Computed values

With r²SCAN, we obtain for LaMgSi [Pnma] a volumetric mass density of 4.33 g/cm^3, a formation energy with respect to competing phases of 34 meV/atom, an atomization energy per atom of 4.01 eV/atom and a D(EF) of 0.48 per eV per atom.

Calculations on the (112) surface of HgSc2SnS6 [I41/amd] with r²SCAN+rVV10 yield an ionization potential of 6.2 eV.

With r²SCAN, we obtain for tetragonal Co₂UGe₂ [I4/mmm] a V/N of 16 Å³/atom. Experiment gives it a volume of 15.81 Å³/atom (diffraction).

Calculations on orthorhombic Al₂SrBaGe₂N₆ [Pmc2₁] with HSE yield a V/N of 13 Å³/atom.

Calculations on Rb2TlPt3Ir3B7N7Te12 [P3] with HSE yield a computed smallest valence-to-conduction band separation at the same k-point of 0.54 eV.

With HSE, we obtain for monoclinic Ga₂S₃ a computed E_gap of 2.9 eV. Experiment gives Ga2S3 (Cc) a band gap of 3.2 eV.

Calculations on orthorhombic SnCoTe [Pbca] with r²SCAN yield a V/N of 20 Å³/atom.

With derived from HSE06, and from the study of self-trapping (r²SCAN, with the carrier's self-interaction removed), with any spin-orbit correction, we obtain for triclinic Li₁₆Zn₈Ge₈O₃₃ [P1] a computed bandgap with any SOC correction, minus the depth of the hole polaron level of 1.81 eV.

With r²SCAN, we obtain for Fe6AlGe [Pmmn] a V/N of 12 Å³/atom.

With r²SCAN, we obtain for Zn20Si20AsN39 [P1] an incompressibility of 206 GPa.

With r²SCAN, we obtain for the (103) surface of NaBe2BO4 [I-42m] a surface energy per unit area of 0.2 J/m2.

Calculations on the (001) surface of ZrIrPt2 [P4/mmm] with GGA-PBEsol yield a WF of 4.7 eV.